{"compound": "Be-doped (10^18.55 cm⁻³) InAs alloyed with 47% GaAs and grown at 750 °C with an anion share of 0.7", "method": "HSE (33% exact exchange) defect and phase energies with PBEsol corrections in mass action", "supersaturation [eV]": -0.128}
{"compound": "CuInSe2, doped with 10^18 cm⁻³ P, grown at 600 °C with anion share 1 and copper share 0.8", "method": "VASP (PBEsol)", "log10 of the holes per cm³": 20.88, "acceptor level [eV]": 0.0386, "log10 of the compensating charge per cm³": 19.88, "supersaturation [eV]": 0.202}
{"compound": "barium zinc tungstate", "space_group": "Fm-3m", "method": "r2SCAN", "density [g/cm³]": 7.67, "energy above competing phases [meV/atom]": -17, "cohesive energy [eV/atom]": 5.76}
{"compound": "Li2PdSb", "space_group": "Fm-3m", "method": "r2SCAN", "volume [Å³ per atom]": 15.5}
{"compound": "NaLaTe2", "space_group": "R-3m", "system": "interstitial H", "method": "r²SCAN, against HSE06's band edges", "defect's donor level, below the conduction-band bottom [eV]": 1.12, "defect's acceptor level, above the valence-band top [eV]": 0.96, "defect's deepest level, from the nearer band edge [eV]": 0.96}
{"compound": "nickel indium antimonide (Ni6InSb)", "space_group": "Fm-3m", "method": "r2SCAN", "energy of formation [eV per atom]": -0.08}
{"compound": "Ni-Be compound Ni5Be", "space_group": "P2/m", "method": "r2SCAN", "volume [Å³ per atom]": 10.0}
{"compound": "NaCl-type gadolinium phosphide", "method": "r2SCAN", "volume [Å³ per atom]": 23.7}
{"compound": "H|Ge1Si1|Cl at −2.9% strain with 16.5×10¹² holes per cm²", "method": "VASP (PBE, rigid bands)", "Stark shift of the gap [meV]": 44}
{"compound": "yttrium fluoride", "space_group": "P-3c1", "method": "r2SCAN", "density [g/cm³]": 5.28, "energy above competing phases [meV/atom]": 27, "cohesive energy [eV/atom]": 6.15, "observed": "YF3 (Pnma): cohesive energy = 6.14 eV per atom (heats of formation); YF3 (orthorhombic YF3 type, Pnma): density = 5.069 g/cm³ (X-ray density, X-ray diffraction)"}
{"compound": "La-Zr-Pt compound LaZrPt", "space_group": "I4/mmm", "method": "PBE", "density [g/cm³]": 9.33, "energy above competing phases [meV/atom]": 86, "cohesive energy [eV/atom]": 6.04, "states at Fermi level [per eV per atom]": 1.34}
{"compound": "γ-bismuth triborate", "space_group": "P2_1/c", "method": "r2SCAN", "net moment [μB per atom]": 0.00}
{"compound": "Pd3Pt on Pd(111) with an interlayer of Ag (T = 50 °C, strain = −0.5%)", "method": "VASP (RPBE)", "d-band centre [eV]": -1.46, "lowest exchange energy with the second layer [eV]": 0.19, "CO adsorption energy [eV]": -1.50, "CO coverage [ML]": 0.50}
{"compound": "NdPO4", "space_group": "P21/c", "method": "r2SCAN", "volume [Å³ per atom]": 12.3, "observed": "volume = 12.14 Å³/atom (diffraction)"}
{"compound": "scandium titanium nitride (ScTiN2)", "space_group": "I4_1/amd", "method": "r2SCAN", "density [g/cm³]": 4.86, "energy above competing phases [meV/atom]": 26, "cohesive energy [eV/atom]": 6.61, "states at Fermi level [per eV per atom]": 0.33}
{"compound": "Si: the Si(001) surface with 1 B, 1 Cl and 2 Si added, structure 3aa800", "method": "Our DFT code (PBEsol)", "energy from the start [eV]": 0.60}
{"compound": "barium magnesium antimonide (BaMg2Sb2)", "space_group": "Pnma", "method": "r²SCAN+rVV10", "net moment [μB per atom]": 0.00}
{"compound": "GaSb under −1.2% strain", "method": "golden rule with model ε(q) on k·p from HSE with spin-orbit coupling, exact exchange interpolated by composition", "log10 of the direct electron Auger coefficient Cn [cm⁶/s]": -32.21}
{"compound": "MgAlH5", "space_group": "C2221", "method": "r2SCAN", "volume [Å³ per atom]": 8.9}
{"compound": "SrNbO2N", "space_group": "Ima2", "method": "r²SCAN+rVV10", "volume [Å³ per atom]": 13.3}
{"compound": "NaB5C", "space_group": "P4mm", "method": "r2SCAN", "energy of formation [eV per atom]": -0.18}
{"compound": "ZrTe", "space_group": "P-6m2", "method": "r²SCAN+rVV10", "volume [Å³ per atom]": 24.0, "observed": "volume = 23.63 Å³/atom (diffraction)"}
{"compound": "YSb2O4Cl", "space_group": "P4/mmm", "method": "r²SCAN+rVV10", "energy of formation [eV per atom]": -2.28}
{"compound": "Cs2Cu9Te2Se5", "space_group": "I4mm", "method": "r2SCAN", "energy of formation [eV per atom]": -0.41}